DFT results

Compound  Symmetry  System  Functional  Calculated direct gap Eg,dir [eV]  experiment
AlNbO4  C2/c  (010) surface, 15.1 Å film  r²SCAN+rVV10  3.136  -
Ga3SeS2  Cm  nanosheet, 1 ML  r²SCAN+D3(BJ)  2.830  -
BiSb2GaTe6  Cm  nanosheet, 2L  HSE03  0.702  -
Rb2YScS4  -  (11-20) film, about 8 Å thick, with K for the outermost Rb  hybrid DFT (HSE06)  3.287  -
Rb2SrSnTe4  I-42m  (001) surface, 11.9 Å film  hybrid DFT (HSE06)  1.747  -
HfS2(001) surface  Fd-3m  7.7 Å thick layer  hybrid DFT (HSE06)  1.639  -
CuGaOS(001) surface  P2_1/c  8.8 Å thick layer  DFT (r2SCAN)  1.594  -
HfWO4(110) surface  I4_1md  7.2 Å thick layer  hybrid DFT (HSE06)  0.756  -
Ga4AlAs5  Imm2  -  HSE06@PBE  1.484  Al0.2Ga0.8As (alloy, F-43m): band gap 1.76 eV (film, low temperature, -400 mV bias, photocurrent onset)
Ga2Al3N5(001) surface  I4/mmm  10.3 Å thick layer  optPBE-vdW  2.489  Al0.6Ga0.4N (alloy, wurtzite, P63mc): band gap 4.72 eV (film, 295 K, optical transmission)
barite-type KBF4(001) surface  -  10.5 Å thick layer  hybrid DFT (HSE06)  9.570  -
CdO  Fm-3m  (001) surface, 21.2 Å film  hybrid DFT (HSE06)  2.240  bulk CdO (Fm-3m): smallest direct gap 2.28 eV (100 K, thermoreflectance)